First-principles data

Crystal; Space group; Case; experiment; Functional; Remark; Result
GeSb4SnTe8; -; two-dimensional crystal; -; PBEsol; doubtful; ionization energy 4.47 eV
Cr8Nb3Ta; P3m1; -; -; r2SCAN; -; "electronic density of states near the Fermi level (within about 0.4 eV) 0.921 states/eV per atom; enthalpy of mixing ΔH_mix from the P63/mmc end members TaCr2 and NbCr2 0.158 meV/atom"
CNZr3; R3c; Vac_{C}⁰ center, 30 atoms per supercell; -; r2SCAN; -; "average nearest-neighbor outward relaxation at the defect site 0.054 angstrom; largest host-atom relaxation distance 0.091 angstrom"
B4N3P; R-3m; -; -; r²SCAN+D3(BJ); -; mean atomic volume 11.1 Å³/atom
BaMg2Sr(010); Cm; slab thickness = 8.1 Å; -; PBE; -; surface formation energy 0.47 J/m2
GeLiNaS4Sr; I-4; -; -; PET-OMAD-S (machine-learned potential); -; mean atomic volume 21.7 Å³/atom
titanium trisulphide (TiS3); P2_1/m; -; band gap = 0.9 eV (77 K, photocurrent spectroscopy); r²SCAN+D3(BJ); -; "calculated width of the largest electronic gap close to EF 0.518 eV; calculated electronic gap between occupied and empty levels 0.518 eV"
Ag3Pd(111); Pm-3m; slab thickness = 9.4 Å; -; RPBE; -; work function 4.26 eV